DFT results

* MoCoPt6 (C2/m): r2SCAN magnetic moment at the Mo site -0.16 μB, magnetic moment at the Co site 2.26 μB
* NaAm2S3 (Immm): r2SCAN magnetic moment at the Am site 6.16 μB
* ZnCrO(AsO4) (Pnma): r²SCAN+U magnetic moment at the Cr site 2.43 μB
* TlCdMoF7 (Cmcm): r²SCAN+U magnetic moment at the Mo site 1.15 μB
* Cs4UCl7 (C2/m): r²SCAN+U magnetic moment at the U site 2.69 μB
* Pd2VSe6 (C2/m): r²SCAN+rVV10 magnetic moment at the Pd site 0.04 μB, magnetic moment at the V site 1.55 μB
* Hf2Mo (I4/mmm): r2SCAN magnetic moment at the Hf site 0.16 μB, magnetic moment at the Mo site -0.08 μB
* Ca2AgCuF8 (P-1): r²SCAN+U magnetic moment at the Ag site 0.58 μB, magnetic moment at the Cu site -0.79 μB
* GdCrO4 (I4122): r²SCAN+U magnetic moment at the Gd site 6.89 μB, magnetic moment at the Cr site 0.80 μB; vs lab value: GdCrO4 (I41/amd): ordered moment = 6.8 μB (for Gd, 2 K, neutron powder diffraction), ordered moment = 1 μB (for Cr, 2 K, neutron powder diffraction)
* filled skutterudite LaFe4As12 (Im-3): r2SCAN magnetic moment at the La site -0.07 μB, magnetic moment at the Fe site 0.37 μB
* YZrBi (P4/nmm): r²SCAN+rVV10 magnetic moment at the Y site 0.14 μB, magnetic moment at the Zr site 0.12 μB
* CaCu3Ga2Ru2O12 (C2/m): r²SCAN+U magnetic moment at the Ru site 1.41 μB
* TiV2W (P4/mmm): r2SCAN magnetic moment at the Ti site 0.54 μB, magnetic moment at the V site 0.89 μB, magnetic moment at the W site -0.28 μB
* CrRh8Pt2 (C2/m): r2SCAN magnetic moment at the Cr site 2.51 μB, magnetic moment at the Pt site -0.13 μB
* NpVF6 (Fm-3m): r²SCAN+U magnetic moment at the Np site 2.72 μB, magnetic moment at the V site 2.16 μB
* HfMnNiAl5 (I4mm): r2SCAN magnetic moment at the Hf site 0.05 μB, magnetic moment at the Mn site 3.01 μB, magnetic moment at the Ni site 0.19 μB
* Na2Y2PaS6 (C2/m): r²SCAN+rVV10 magnetic moment at the Pa site 0.90 μB
* KBa2PuO6 (P21/c): r²SCAN+U magnetic moment at the Pu site 1.25 μB
* SrNp(PO4)2 (Cmce): r²SCAN+U magnetic moment at the Np site 2.60 μB
* Pb2EuSbO6 (R-3): r2SCAN magnetic moment at the Eu site 5.95 μB
* VCrRuGe (F-43m): r2SCAN magnetic moment at the V site -0.98 μB, magnetic moment at the Cr site 1.83 μB, magnetic moment at the Ru site 0.15 μB
* Ba12SrAg6 (Im-3): r2SCAN magnetic moment at the Sr site 0.07 μB
* Mg2Co3Zn (R-3m): r2SCAN magnetic moment at the Mg site -0.09 μB, magnetic moment at the Co site 1.65 μB, magnetic moment at the Zn site -0.05 μB
* Cs2La2PaS6 (C2/m): r²SCAN+rVV10 magnetic moment at the Pa site 0.90 μB